r2SCAN gives Ni2V (Fd-3m, #227) a volume per atom of 11.6 A^3/atom. In the lab, Ni2V (Immm) shows a volume of 11.57 Å³/atom (diffraction).
r2SCAN+rVV10 predicts that PdPt3Se4 (Cmmm, #65) has a volume per atom of 21.4 A^3/atom.
r2SCAN+rVV10 predicts that Rb2VRh3As4 (Cmme) has a volume per atom of 22.6 A^3/atom.
r2SCAN predicts that Hg3Te4Tl2 (C2/c, #15) has a volume per atom of 34.0 A^3/atom. Experiment gives it a volume of 31.42 Å³/atom (293 K, diffraction).
r2SCAN+rVV10 predicts that CsAgBr2 (Cmcm) has a volume per atom of 33.0 A^3/atom. Experiment gives it a volume of 33.86 Å³/atom (diffraction).
r2SCAN+rVV10 gives cesium trichlorocuprate(II) (R-3, #148) a volume per atom of 38.9 A^3/atom. Experiment gives CsCuCl3 (P6122) a volume of 26.94 Å³/atom (diffraction).
r2SCAN predicts that CrKSe2 (R3m, #160) has a volume per atom of 23.6 A^3/atom.
r2SCAN gives CuNpO4 (P21/c, #14) a volume per atom of 12.8 A^3/atom.